First-principles data

formula & space group & system & theory & remark & result & measured \\
\hline
VNiGe & P-6m2 & +3% shear strain between [0001] and [1-100] & r²SCAN & - & DOS within ~0.2 eV of EF 0.998 states/eV per atom; Fermi-surface average of vF 1.909 10⁵ m/s; total energy per atom referenced to zero strain 2.784 meV atom⁻¹; stress in shear 2.351 GPa & - \\
YGe2 & I4/mmm & - & HSE12s & doubtful: it includes the strain energy of another functional's geometry & energy relative to the AlB2-type phase 140.3 meV atom⁻¹ & - \\
Ir7In & Fm-3m & on the lattice of Pt7In & r²SCAN & - & longitudinal sound velocity vl (polycrystalline) 4.678 km/s; isotropic aggregate VS 2.692 km/s; Debye characteristic temperature from elastic data 354.9 K & - \\
Fe5Pb & P-3m1 & - & AM05 & doubtful: it includes the strain energy of another functional's geometry & formation enthalpy 0.3 eV/atom & - \\
Zr2VS2Se4 & P3m1 & - & vdW-DF2 & - & net magnetization 0.1 μ_B/atom & - \\
CdZn3O4 & R-3m & - & AK13 & - & calculated Eg (direct) 1.181 eV & CdZn3O4 (alloy, P63mc): band gap = 2.46 eV (film, near-band-edge luminescence) \\
Zr2MnRh & Cmmm & - & r²SCAN & - & density 8.393 g/cm^3; nearest-neighbor distance averaged over all atoms 2.774 Å & - \\
CO2 & P42/mnm & at 0.5 GPa & rVV10 & - & lowest q = 0 optical phonon frequency ν_opt (minus sign if imaginary) 109.7 1/cm & - \\
W2S3Se & R3m & -2.4% biaxial strain in the (0001) plane & PET-MAD-S 1.6+D3(BJ) (machine-learned potential) & - & atomic volume 18 Å3/atom & - \\
Mn2AgSnSe4 & I-42m & - & PBEsol+DMFT & - & largest long-lived d-shell local moment in the paramagnetic state 4.392 Bohr magnetons; highest instantaneous on-site magnetic moment of the d electrons 4.444 Bohr magnetons & - \\
PtCo3 & Pm-3m & -2.4% biaxial strain in the (110) plane & MEAM (force field) & - & atomic volume 12 Å3/atom & - \\
Rb2LaBiS4 & P2/m & at 1 GPa & PBEsol & - & atomic volume 28 Å3/atom & - \\
ordered PbZnS1.75Se0.25 & P3m1 & - & PET-OMat-S (machine-learned potential) & doubtful: it includes the strain energy of another functional's geometry & formation enthalpy -0.5 eV/atom & - \\
Ru3Ir2Ni2 & R-3m & +2% biaxial strain in the (10-10) plane, other dimensions held & HSE06 & - & DOS within ~0.2 eV of EF 0.865 states/eV per atom & - \\
Al2GaN2As & I4mm & - & PBEsol & - & atomic volume 13 Å3/atom & - \\
Sr4Al5Zn & Amm2 & - & SevenNet-0 (machine-learned potential) & doubtful: it relaxed to a cell whose proportions differ from the given one's by over 8% & atomic volume 30 Å3/atom & - \\
Ta2O5 & Cmmm & +5.4% shear strain between [001] and [100] & HSE06 & - & calculated bandgap 3.6 eV & unstrained Ta2O5 (phase not stated): band gap = 3.9 eV \\
K5AuO2Se & P4/mmm & - & r²SCAN & - & atomic volume 28 Å3/atom & - \\
Mg6MnAs2 & P-62m & +0.75% uniaxial strain along [0001] & TPSS & - & calculated bandgap 0.0 eV & - \\
V8Pt & I4/mmm & - & optB86b-vdW & - & DOS within ~0.2 eV of EF 1.033 states/eV per atom & - \\
CsHTe & P21/m & at 1 GPa & PET-OMat-S (machine-learned potential) & - & atomic volume 34 Å3/atom & - \\
V5MoRu4 & P4/mmm & - & MACE-MPA-0 (machine-learned potential) & without LO-TO splitting & maximum zone-center phonon frequency (no LO-TO splitting) 300 1/cm & - \\
GaNF & C2/m & - & TASK & - & calculated Eg (direct) 4.215 eV & - \\
MgZrPd2 & P4/mmm & - & r2SCAN-L & - & DOS within ~0.4 eV of EF 0.767 states/eV per atom & - \\